Computed values

With evGW@r²SCAN, we obtain for molybdenum on the bismuth site (Mo_Bi) in rhombohedral GeBi2Te4 (space group R-3m) (1 out of 8) a theoretical widest gap near the Fermi level of 0.611 eV and a theoretical gap between filled and empty levels of 0.611 eV. Experimentally, undoped GeBi2Te4 (R-3m) has a band gap of 0.2 eV. Calculations on neutral interstitial lithium (Li_i) in monoclinic Al3In3P5Sb (space group Cm) (calculated in a cell of 36 atoms) with PBEsol yield a theoretical widest gap near the Fermi level of 0.775 eV and a theoretical gap between filled and empty levels of 0.000 eV. With HSE06, we obtain for tellurium on the sulfur site (Te_S) (next to 4 Cd) in trigonal HgCdSSe (space group P3m1) (1 out of 9) a theoretical widest gap near the Fermi level of 0.516 eV and a theoretical gap between filled and empty levels of 0.516 eV. Calculations on P substituting for Se (5-fold site) in BaSe3 (space group Cmcm) (1 in 24) with r²SCAN+D3(BJ)-ATM yield a theoretical widest gap near the Fermi level of 0.399 eV and a theoretical gap between filled and empty levels of 0.399 eV. As measured, undoped BaSe3 (P-421m) has a band gap of 1.6 eV (powder, optical absorption edge). With r2SCAN, we obtain for a neutral iron monovacancy (V_Fe) in monoclinic ferric niobate (space group P2/c) (calculated in a cell of 24 atoms) a theoretical widest gap near the Fermi level of 0.318 eV and a theoretical gap between filled and empty levels of 0.000 eV. In experiments on undoped FeNbO4 (monoclinic, P2/c), the optical gap is 2.04 eV (powder, diffuse reflectance). Calculations on Hg substituting for In (site 1 of 3) in Sc2In3GaN6 (space group P3m1) (1 in 9) with PBEsol yield a theoretical widest gap near the Fermi level of 1.134 eV and a theoretical gap between filled and empty levels of 0.000 eV. With HISS, we obtain for boron on the germanium site (B_Ge) (site 2 of 2) in monoclinic ordered Sn0.25Ge0.75O2 (space group C2) (1 out of 6) (remark: doubtful) a theoretical widest gap near the Fermi level of 3.096 eV. With WC, we obtain for gallium on the silver site (Ga_Ag) (site 1 of 2) in orthorhombic Ag3AsS4 (silver tetrathioarsenate) (space group Pmn21) (1 out of 12) (remark: doubtful) a theoretical widest gap near the Fermi level of 0.702 eV. With r²SCAN0, we obtain for a neutral Al vacancy (site 2 of 6) in Al6As5Sb (space group Pm) (24-atom cell) (remark: doubtful) a theoretical widest gap near the Fermi level of 1.156 eV, a net spin moment of the cell of 0.250 μB and a largest spin moment on one atom of 0.143 μB. With HISS, we obtain for a neutral antimony monovacancy (V_Sb) (4-fold site) in tetragonal Mg4RbSb3 (space group P4/mmm) (calculated in a cell of 32 atoms) (remark: doubtful) a theoretical widest gap near the Fermi level of 0.878 eV and a net spin moment of the cell of 1 μB. With DD-r²SCANH, we obtain for P2WO8 (space group C2/m) a theoretical widest gap near the Fermi level of 5.073 eV and a theoretical gap between filled and empty levels of 5.073 eV. Calculations on a neutral indium monovacancy (V_In) (site 2 of 4) in trigonal Ga2In4Se5S (space group P3m1) (calculated in a cell of 36 atoms) with r²SCAN+D3(BJ)-ATM yield a theoretical widest gap near the Fermi level of 0.735 eV and a theoretical gap between filled and empty levels of 0.000 eV.